DFT results

Li2CdTiO4 in Pmn21 was studied in HSE06, where its net moment equals 0.0 μB/atom. tetragonal Ag₂CdSnTe₄ in I4̄2m, No. 121 was studied in G0W0@r²SCAN, where its complexity factor of the holes by G0W0 equals 0.7, its hole mass by G0W0, in the lightest direction equals 0.43 mₑ, its hole mass by G0W0, in the heaviest direction equals 0.47 mₑ, its assured complexity factor of the holes by G0W0 equals 0.7 and its assured density-of-states mass of the holes by G0W0 equals 0.36 mₑ. Within PBEsol, for the best-conducting or the mean polarisation, hexagonal Ti₅Al₃C in P6₃/mcm, No. 193 (wavelength: 633, thickness: 10) (remark: above a zero of ε1 at 3.83 eV that is too damped to count) is found to have an energy of the lowest plasmon for the best-conducting or the mean polarisation of 16.29 eV. Within r²SCAN+rVV10, monoclinic boron trisulfide in P2₁/c, No. 14 is found to have a volume of 20 Å³/atom. In experiments on it, the volume is 20.04 Å³/atom (diffraction). Within PBEsol, SrZn2O3 in Cmc21 is found to have a bulk modulus of 111 GPa. Within optB86b-vdW, rhombohedral BiSb₃Te₆ in R3m, No. 160 is found to have a density of 6.71 g/cm³ and an energy above competing phases of -1 meV/atom. Within HSE06, tetragonal HfTi₃Sn₄O₁₂ in I4mm, No. 107 is found to have a calculated band gap with spin-orbit coupling of 2.48 eV, a density of 5.99 g/cm³ and an energy above competing phases of 137 meV/atom. CdI2-type silicon(IV) sulfide in P3̄m1, No. 164 was studied in HSE06+D3, where its volume equals 17 Å³/atom. In the lab, SiS2 (I-42d) shows a volume of 21.34 Å³/atom (diffraction).